Calculated properties

baddeleyite-type TaNO, -3.6% [001] uniaxial strain / DFT-r2SCAN (remark: without LO-TO splitting) / highest phonon wavenumber at q = 0 (without LO–TO splitting) 870 cm-1 [measured: unstrained TaNO (P21/c): highest zone-centre phonon 835 cm⁻¹ (powder, Raman at ambient conditions)]
CsCdCl3 [R3m], on the lattice of CsGeCl3 / DFT-PBEsol (remark: without LO-TO splitting) / highest phonon wavenumber at q = 0 (without LO–TO splitting) 208 cm-1
wurtzite CdTe [P63mc], +1.5% uniaxial strain along [1-100] / Stillinger-Weber (force field) (remark: without LO-TO splitting) / highest phonon wavenumber at q = 0 (without LO–TO splitting) 169 cm-1 [measured: unstrained CdTe (F-43m): highest zone-centre phonon 141 cm⁻¹ (Raman scattering)]
rh-In$_{2}$O$_{3}$, under biaxial strain of -2% in the (0001) plane / DFT-PBE (remark: without LO-TO splitting) / highest phonon wavenumber at q = 0 (without LO–TO splitting) 590 cm-1 [measured: unstrained In2O3 (R-3c): highest zone-centre phonon 590.3 cm⁻¹ (powder, room-temperature Raman scattering)]
Ge$_{3}$Si$_{3}$N$_{8}$ [R$\bar{3}$m] / PET-OMat-S+D3(BJ) (machine-learned potential) (remark: without LO-TO splitting) / highest phonon wavenumber at q = 0 (without LO–TO splitting) 898 cm-1
Sn$_{2}$ScTaO$_{6}$ (tin scandium tantalum oxide) [P4/mmm] / MACE-MPA-0 (machine-learned potential) (remark: without LO-TO splitting) / highest phonon wavenumber at q = 0 (without LO–TO splitting) 726 cm-1
Cu2Mn2AsSb [P4mm] / MACE-MPA-0 (machine-learned potential) (remark: not the ground state; without LO-TO splitting) / highest phonon wavenumber at q = 0 (without LO–TO splitting) 185 cm-1
Al2AsP [R3m] / PBEsol+D3(BJ) (remark: without LO-TO splitting) / highest phonon wavenumber at q = 0 (without LO–TO splitting) 436 cm-1
CrNbC$_{2}$ (chromium niobium carbide) [P$\bar{6}$m2] / MACE-MPA-0 (machine-learned potential) (remark: without LO-TO splitting) / highest phonon wavenumber at q = 0 (without LO–TO splitting) 525 cm-1
Bi2Pd [I4/mmm], +1.2% biaxial strain in the (001) plane / PBE+D3(BJ) (remark: without LO-TO splitting) / highest phonon wavenumber at q = 0 (without LO–TO splitting) 105 cm-1
Al$_{3}$As$_{2}$Sb [Imm2] / PET-OMat-S (machine-learned potential) (remark: without LO-TO splitting) / highest phonon wavenumber at q = 0 (without LO–TO splitting) 343 cm-1
MoSSe [P$\bar{6}$m2], shear strain of +2.25% between the [11$\bar{2}$0] and [1$\bar{1}$00] directions / GFN1-xTB (tight binding) (remark: without LO-TO splitting) / highest phonon wavenumber at q = 0 (without LO–TO splitting) 390 cm-1 [measured: MoSSe (P3m1): highest zone-centre phonon 442 cm⁻¹ (film, 1 layer, 10 K, Raman)]
HfSiO$_{4}$ [Cmmm], under biaxial strain of +2.4% in the (001) plane / PET-MAD-S 1.6 (machine-learned potential) (remark: without LO-TO splitting) / highest phonon wavenumber at q = 0 (without LO–TO splitting) 826 cm-1 [measured: unstrained HfSiO4 (I41/amd): highest zone-centre phonon 1018 cm⁻¹ (Raman spectroscopy)]
wurtzite InSb / DFT-PBE (remark: without LO-TO splitting) / highest phonon wavenumber at q = 0 (without LO–TO splitting) 166 cm-1 [measured: InSb (F-43m): highest zone-centre phonon 184.8 cm⁻¹]
hexagonal WSi$_{2}$ / DFT-PBE (remark: without LO-TO splitting) / highest phonon wavenumber at q = 0 (without LO–TO splitting) 406 cm-1 [measured: WSi2 (I4/mmm): highest zone-centre phonon 450 cm⁻¹ (film, Raman scattering)]
cubic CdRbCl$_{3}$ / PET-OMAD-S (machine-learned potential) (remark: without LO-TO splitting) / highest phonon wavenumber at q = 0 (without LO–TO splitting) 248 cm-1